crystal; symmetry; system; experiment; theory; remark; result
MgBeGe2P4; I-4; -; -; HSEsol; -; computed smallest direct gap 1.920 eV
LiTl4Br3I2; C2/m, No. 12; -; -; PET-MAD-S 1.6 (machine-learned potential); -; "Voigt–Reuss–Hill shear modulus 6.32 GPa; polycrystalline Young's modulus (Hill) 16.31 GPa; isotropic Poisson ratio (VRH) 0.290; polycrystalline longitudinal sound velocity 1.893 km/s; polycrystalline shear wave velocity 1.030 km/s; Debye temperature derived from elastic moduli 102.9 K"
SnInPSe; P3m1, No. 156; -; -; r2SCAN+rVV10; -; directionally averaged hole effective mass (harmonic mean) 0.160 mₑ
Mg2AsH; R-3m, No. 166; -; -; PBEsol; doubtful; directionally averaged hole effective mass (harmonic mean) 0.376 mₑ
Pb3SnS4; R-3m, No. 166; at 8 GPa; -; PBEsol; -; V/N 22.6 Å³/atom
CsRbNa2SeTe; P4mm, No. 99; -; -; DD-r2SCANH; -; computed E_gap 3.85 eV
Cs2GeF2Cl4; I4/mmm, No. 139; at 3 GPa; -; PET-MAD-S 1.6+D3(BJ) (machine-learned potential); -; V/N 23.7 Å³/atom
WC-type NbN; -; +4.5% shear deformation between [11-20] and [1-100]; unstrained NbN (phase not stated): resistivity 78 μΩ cm; PBEsol; doubtful; electron-phonon resistivity at 300 K 21.3 micro-ohm cm
Zr2NbC2N; P-3m1; -; -; PBEsol+DMFT; -; "highest long-lived on-site d-electron moment in the paramagnetic (PM) phase 0.041 μB; largest instantaneous d-shell magnetic moment 1.659 μB; quasiparticle mass renormalization 1.027"
CsYRuH6; F-43m, No. 216; -; -; PBE0; -; softest optical mode frequency at q = 0 (negative if unstable) -171.2 cm⁻¹
KNa2Sc3Se6; Cm, No. 8; -; -; PBEsol; -; "softest optical mode frequency at q = 0 (negative if unstable) 97.03 cm⁻¹; one-third of the trace of the high-frequency dielectric tensor 7.150; polarization-averaged long-wavelength refractive index 2.674"
Zr2AuCu; Cmmm; -; -; HSE06; -; "near-Fermi-level density of states (DOS, window half-width ≈ 0.2 eV) 0.792 states/eV per atom; mean carrier speed at the Fermi energy 5.783 10⁵ m/s"
SrPdAuAg; I-4m2, No. 119; -; -; r2SCAN; -; "near-Fermi-level density of states (DOS, window half-width ≈ 0.2 eV) 0.256 states/eV per atom; mean carrier speed at the Fermi energy 8.614 10⁵ m/s; Drude plasma energy ħω_p averaged over directions 4.961 eV; free-carrier plasma energy in the ab plane 5.038 eV; unscreened plasma frequency along c 4.804 eV; direction-averaged ρλ 18.02 10⁻¹⁶ Ω m²"
CaRh2O6; P-31m, No. 162; -; -; PBEsol; -; incompressibility 101 GPa
ZnSnF6; R-3; -; -; MACE-MPA-0 (machine-learned potential); without LO-TO splitting; maximum zone-center phonon frequency (no LO-TO splitting) 583 cm⁻¹
InAlPSb; R3m; -2.4% biaxial strain in the (0001) plane; -; r2SCAN; without LO-TO splitting; maximum zone-center phonon frequency (no LO-TO splitting) 363 cm⁻¹
CaSrSb2As2; Pm, No. 6; -; -; MACE-MPA-0 (machine-learned potential); -; V/N 27.7 Å³/atom
CsZn4BiAs2; P4/mmm; at 1 GPa; -; PET-OMAD-S (machine-learned potential); without LO-TO splitting; maximum zone-center phonon frequency (no LO-TO splitting) 226 cm⁻¹
K2TlTaSe4; I-42m, No. 121; under biaxial strain of -2.4% in the (001) plane; -; HSE06; -; computed E_gap 2.88 eV
BeCdO2; I-42d; at 1.5 GPa; -; HSE06; -; computed E_gap 2.93 eV
Sr2CN2BrI; Cm, No. 8; -; -; evGW@r2SCAN; -; computed E_gap 6.46 eV
YCuOTe; P4/nmm, No. 129; with the lattice vectors of LaCuOTe; -; r2SCAN; -; "mean nearest-neighbour (NN) spacing 2.504 Å; average distance from the Y site to its 4 nearest neighbors 2.312 Å"
BeAg2PbS4; I-4, No. 82; -; -; rSCAN; doubtful: it includes the strain energy of another functional's geometry; formation enthalpy -0.43 eV atom⁻¹
Al6NP2As3; P3m1, No. 156; -; -; PBEsol; without LO-TO splitting; maximum zone-center phonon frequency (no LO-TO splitting) 685 cm⁻¹
CsCa2InCl6; R3, No. 146; -; -; PBEsol; -; incompressibility 24 GPa
B2 RuAl; Pm-3m, No. 221; under biaxial strain of +0.5% in the (110) plane; unstrained RuAl (CsCl type (B2), Pm-3m): density 7.87 g/cm³ (theoretical density); r2SCAN; -; "crystal density 7.969 g/cm³; mean nearest-neighbour (NN) spacing 2.581 Å; smallest first-neighbour distance of aluminum 2.581 Å; maximum distance from Al to its first-shell neighbors 2.595 Å; perpendicular strain ε_⊥ along the (110) normal -0.350 %"
WSeTe; C2/m, No. 12; under biaxial strain of -3% in the (100) plane; -; vdW-DF-cx; -; V/N 22.8 Å³/atom
InGa3P2As2; R3m, No. 160; +3.38% shear deformation between [0001] and [1-100]; -; r2SCAN; -; computed E_gap 0.61 eV
Cr2FeIr9; P-3m1, No. 164; -; -; LDA; -; magnetic moment per atom 0.33 μB per atom
Ag2CuSbS4; I-42m, No. 121; -; -; PBEsol; -; incompressibility 68 GPa
InAl2P2As; P3m1, No. 156; -; -; WC; -; electron effective mass 0.33 mₑ
SiGe; P3m1; at 3 GPa; Si0.5Ge0.5 (diamond-type random alloy, Fd-3m): highest zone-centre phonon 490 cm⁻¹ (film, 300 K, Raman scattering); r2SCAN; without LO-TO splitting; maximum zone-center phonon frequency (no LO-TO splitting) 429 cm⁻¹